cubic ZrNb (space group No. 227) was studied in HSE06, where its mean atomic volume equals 20.2 Å³/atom.
Within MACE-MPA-0 (machine-learned potential), In3NAsSb (space group P3m1) (-0.5% uniaxial strain along [1-100]) is found to have a mean atomic volume of 26.6 Å³/atom.
tetragonal CaRhNiPb2 (space group No. 119) was studied in HSE06, where its mean atomic volume equals 22.3 Å³/atom.
orthorhombic VRu2 (space group No. 71) (ε_biax = +1.6% in the (100) plane) was studied in r2SCAN, where its mean atomic volume equals 13.7 Å³/atom.
Within PET-OMat-S (machine-learned potential), tetragonal BeCN2 (space group No. 119) (uniaxial strain ∥ [001]: -2%) is found to have a mean atomic volume of 9.6 Å³/atom.
W4Si7Ge (space group Imm2) was studied in r2SCAN+SOC, where its mean atomic volume equals 13.6 Å³/atom.
Co4Ti3Mn (space group Im-3m) was studied in r2SCAN+rVV10, where its mean atomic volume equals 12.7 Å³/atom.
Within PET-OMAD-S (machine-learned potential), cubic cuprous oxide (Cu2O) (space group No. 224) is found to have a mean atomic volume of 12.6 Å³/atom. In experiments on it, the volume is 12.96 Å³/atom (diffraction).
rhombohedral MgSnTe2 (space group No. 166) (under 0.5 GPa) was studied in LDA, where its mean atomic volume equals 28.1 Å³/atom.
rhombohedral Mg2ScTaO6 (space group No. 146) (ε_biax = +1.5% in the (0001) plane) was studied in MACE-MPA-0 (machine-learned potential), where its mean atomic volume equals 11.6 Å³/atom.
cubic NbPtGa (space group No. 216) (uniaxial strain ∥ [001]: -1%) was studied in PBEsol, where its mean atomic volume equals 17.9 Å³/atom.
tetragonal BeZn4S5 (space group No. 119) was studied in PET-OMAD-S+D3(BJ) (machine-learned potential), where its mean atomic volume equals 17.6 Å³/atom.
monoclinic Fe2Co (space group No. 12) was studied in PBEsol, where its mean atomic volume equals 11.0 Å³/atom.
Ca5VO6 (space group C2/m) (+1% uniaxial strain along [010]) was studied in r2SCAN (remark: not the ground state), where its mean atomic volume equals 13.1 Å³/atom.
HfAu2In (space group P4/mmm) was studied in PBEsol, where its mean atomic volume equals 19.1 Å³/atom. Experiment gives HfAu2In (Fm-3m) a volume of 17.28 Å³/atom (diffraction).
AuCu6Zn (space group P4/mmm) was studied in MACE-MPA-0 (machine-learned potential), where its mean atomic volume equals 13.1 Å³/atom.